Computed values

Task: estimate the PBE result for the (010) facet of polar orthorhombic ZrO2 (thickness t = 10.2 Å).
Answer: IP 7.01 eV

Q: What does PBE+D3(BJ) give for the (11-20) facet of ordered In0.2Al0.8P (R3m) (thickness t = 7.8 Å)?
A: The EA is 4.42 eV.

Q: What does r2SCAN give for an antimony-on-cadmium substitution in CdGeO3 ilmenite (25% Sb-doped)?
A: The lattice parameter a is 5.071 Å, the lattice constant c is 16.92 Å, the mean distance between the dopant and its 6 nearest neighbours is 2.745 Å and the relative variation of the volume per atom is 10.00 %.

Q: What does PBEsol give for BiS2 (C2/m)?
A: The lattice parameter a is 15.75 Å, the lattice constant b is 3.991 Å, the lattice constant c is 11.20 Å, the ρ is 6.539 g/cm3, the mean distance to the closest neighbouring atom is 2.458 Å and the β (conventional cell) is 128.0 °.

Task: estimate the EAM (force field) result for the (101) facet of khatyrkite (Al2Cu) (thickness t = 3.7 Å).
Answer: E_surf 1.30 J/m²

Q: What does revPBE+SOC give for a film, in (010) orientation, of ordered W0.5Mo0.5Si2 (thickness ≈ 8 Å, indexed as {001} in the underlying tetragonal cell, As substituted for the outermost Si) (remark: doubtful)?
A: The near-Fermi-level density of states (DOS, window half-width ≈ 0.2 eV) is 0.752 states/eV per atom.

Q: What does MACE-MPA-0 (machine-learned potential) give for InAlO3 (R32)?
A: The G_VRH is 86.38 GPa, the E_VRH is 224.4 GPa, the elastic stiffness coefficient c11 is 331.6 GPa, the elastic stiffness coefficient c12 is 156.4 GPa, the elastic stiffness coefficient c13 is 109.3 GPa and the elastic stiffness coefficient c33 is 277.4 GPa.

Q: What does PBE give for a tantalum-on-zirconium substitution in ZrAl3 (C2/m) (1 out of 8) (remark: doubtful: it includes the strain energy of another functional's geometry)?
A: The energy of substitution is 1.10 eV.

Task: estimate the PBE+D3(BJ) result for the (110) facet of B2 MgLa (thickness t = 16.8 Å).
Answer: E_vac − EF 3.19 eV

Task: estimate the r²SCAN+D3(BJ) result for HfZrSn2S8 (Pm).
Answer: electron effective mass 0.76 m_0

Q: What does PET-OMat-S (machine-learned potential) give for a hafnium-on-tantalum substitution in ordered Ta0.25Nb0.75N (P-6m2) (1 out of 4)?
A: The energy of substitution is -0.64 eV.

In the lab, SiO2 (quartz, P3121) shows a formation enthalpy of -217.5 kcal/mol (298 K).
Task: estimate the SevenNet-0 (machine-learned potential) result for SiO2 (Pna2_1).
Answer: heat of formation -2.85 eV atom⁻¹

Q: What does PBE give for the (001) facet of ordered FeGe0.5Si0.5 (P2_1) (thickness t = 4.6 Å)?
A: The E_surf is 1.45 J/m².

Task: estimate the PET-OMat-S (machine-learned potential) result for the (010) facet of BaSrZn2O2S2 (Amm2) (thickness t = 5.8 Å).
Answer: E_surf 0.65 J/m²

Q: What does PBE give for a platinum-on-copper substitution in NiCuAl2 (P4/mmm) (1 out of 8)?
A: The near-Fermi-level density of states (DOS, window half-width ≈ 0.4 eV) is 0.263 states/eV per atom.

Q: What does PBEsol give for Fe3Co3Ni2Pd (P31m)?
A: The heat of formation is 0.06 eV atom⁻¹.

Task: estimate the LDA result for the (11-20) facet of Sn2Si3C2Ge3 (R3m) (thickness t = 7.4 Å).
Answer: near-Fermi-level density of states (DOS, window half-width ≈ 0.2 eV) 0.303 states/eV per atom

In experiments on PbS (Fm-3m), the volume is 26.15 Å³/atom (diffraction).
Q: What does PBEsol give for B1 PbS?
A: The atomic volume is 26.0 Å^3/atom.

Task: estimate the PBEsol result for the (11-20) surface of PbMgSSe (R3m) (4.0 Å film).
Answer: EA 2.85 eV

Q: What does BLYP give for Sr2TiRuO6 (P4/mmm)?
A: The near-Fermi-level density of states (DOS, window half-width ≈ 0.4 eV) is 0.380 states/eV per atom.

Q: What does SevenNet-l3i5 (machine-learned potential) give for In4NP3 (R3m)?
A: The atomic volume is 23.4 Å^3/atom.

Q: What does PBE give for the (11-20) facet of HfSiC2 (R3m) (thickness t = 9.8 Å)?
A: The IP is 3.70 eV.

Q: What does MACE-MPA-0 (machine-learned potential) give for neutral lithium at an interstitial site in InGa4AlN6 (P3m1) (36 atoms per supercell, pure elements as reference)?
A: The ΔEf is 0.14 eV.

Q: What does PBEsol give for NaLiGeTeO6 (R3)?
A: The atomic volume is 11.8 Å^3/atom.